Calculated properties

rhombohedral NaLa$_2$NbO$_6$ (R3, no. 146), $\mathrm{Ce_{La}}$ defect (site 2 of 2), 1 in 6 by r²SCAN → net spin magnetic moment per cell 1 μ_B, maximum local spin moment 0.934 μ_B
orthorhombic Ba$_3$SrPBr$_5$ (Imm2, no. 44) by HSE (remark: doubtful: the cell and its end members may not have kept one structure) → mixing energy relative to Sr$_4$PBr$_5$ and Ba$_4$PBr$_5$ in the C2/m structure -4.721 meV/atom
rhombohedral Ga$_7$AlP$_4$As$_4$ (R3m, no. 160), $\mathrm{Cd_{Ga}}$ defect (site 2 of 7), 14.3% Cd by r²SCAN (remark: doubtful: the k-mesh, or the interpolation on it, may be too coarse) → net spin magnetic moment per cell 0.353 μ_B, maximum local spin moment 0.181 μ_B
tetragonal Ta$_3$B$_2$ (P4/mbm, no. 127), $\mathrm{Cu_{Ta}}$ defect (12-fold site), 16.7% Cu by r2SCAN+SOC → density of electronic states g(E) within roughly 0.4 eV on either side of the Fermi level 0.238 states/eV per atom
trigonal Hf$_2$CN$_4$(10$\bar{1}$1) (P$\bar{3}$m1, no. 164), 11.3 Å film by r²SCAN → surface energy γ 1.04 J m-2
NiCu2Al2, (010) film, about 7 Å thick ({001} on the underlying tetragonal axes), with In for the outermost Al by GGA-PBEsol → average distance from each atom to its closest neighbor 2.487 Å, thickness between the outermost atoms 6.431 Å, separation between a replacement atom and the closest atom in the rest of the thin film 2.623 Å
orthorhombic Rh$_3$Zn$_2$Al(010) (Cmmm, no. 65), 12.6 Å film by PET-OMAD-S (machine-learned potential) → surface energy γ 2.09 J m-2
Pt2B (P63/mmc), Hf substituting for Pt, 2.78% Hf by r²SCAN → density of electronic states g(E) within roughly 0.4 eV on either side of the Fermi level 0.432 states/eV per atom
Ca2Ga3Al (Cm), (010) surface, 4.5 Å film by r2SCAN+D3(BJ) → surface energy γ 1.11 J m-2
triclinic Bi$_4$Ta$_2$O$_{11}$ (P$\bar{1}$, no. 2), $\mathrm{Cd_{Bi}}$ defect (site 3 of 4), 1 in 8 by HSE → lattice parameter along the a axis 6.574 Å, b-axis lattice constant 7.630 Å, lattice parameter c 9.806 Å, mean dopant-site bond length (CN = 7) 2.417 Å, ΔV$_{atom}$/V$_{atom}$ -3.170 %
HfZrCuSi$_4$, (001) film, about 7 Å thick (on the ordered crystal's own axes), with Ag for the outermost Cu by HISS → density of electronic states g(E) within roughly 0.2 eV on either side of the Fermi level 0.230 states/eV per atom
HfCuSi$_2$, (100) film, about 7 Å thick, with Ag for the outermost Cu by r²SCAN → density of electronic states g(E) within roughly 0.2 eV on either side of the Fermi level 0.490 states/eV per atom
YCuOSe (P4/nmm), (100) surface, 5.8 Å film by HISS → EA 2.65 eV
Sc2Te3 (C2/m), neutral Sc interstitial, 30-atom cell, Te-rich by PET-MAD-S 1.6 (machine-learned potential) → formation energy E$_f$ 2.23 eV
Mn$_4$Al$_3$, (001) film, about 10 Å thick ({100} on the underlying cubic axes) by HISS → calculated band-gap energy 0.00 eV
monoclinic Sc$_2$AgGa$_2$(010) (C2/m, no. 12), 4.2 Å film by DFT-LDA → density of electronic states g(E) within roughly 0.2 eV on either side of the Fermi level 1.202 states/eV per atom
tetragonal AgAuIn$_2$Sn$_2$ (P$\bar{4}$m2, no. 115) by MACE-MPA-0 (machine-learned potential) → mixing energy relative to AgInSn and AuInSn in the F$\bar{4}$3m structure 1.979 meV/atom
triclinic Li$_4$MoO$_5$ (P$\bar{1}$, no. 2) by HSE → calculated width of the largest electronic gap close to E$_F$ 4.342 eV, calculated HOMO-LUMO energy gap ΔE$_{HL}$ 4.342 eV
TaAlSi, (0001) film, about 11 Å thick by MS0 → calculated band-gap energy 0.00 eV
tetragonal TaNb$_2$Si$_2$ (P4/mbm, no. 127) by GGA-PBEsol → density of electronic states g(E) within roughly 0.4 eV on either side of the Fermi level 0.554 states/eV per atom, Voigt–Reuss–Hill shear modulus 124.6 GPa, Hill Young's modulus E$_H$ 312.8 GPa, c$_{11}$ 378.0 GPa, c$_{12}$ 149.9 GPa, c$_{13}$ 137.6 GPa
monoclinic Pd$_5$Al$_2$(001) (C2/c, no. 15), 7.1 Å film by r²SCAN → density of electronic states g(E) within roughly 0.2 eV on either side of the Fermi level 0.355 states/eV per atom
chalcopyrite AgAlS2 (I-42d), Sn substituting for S, 25% Sn by HSE → calculated width of the largest electronic gap close to E$_F$ 1.146 eV, calculated HOMO-LUMO energy gap ΔE$_{HL}$ 1.146 eV; vs experiment: undoped AgAlS2 (I-42d): band gap = 3.13 eV (single crystal, room-temperature gap)
monoclinic Ba$_4$SiCl$_4$(001) (C2/m, no. 12), 9.7 Å film by GGA-PBEsol → ionization potential 2.72 eV
Zn2OS (I-42d), (110) surface, 3.5 Å film by r²SCAN → ionization potential 6.45 eV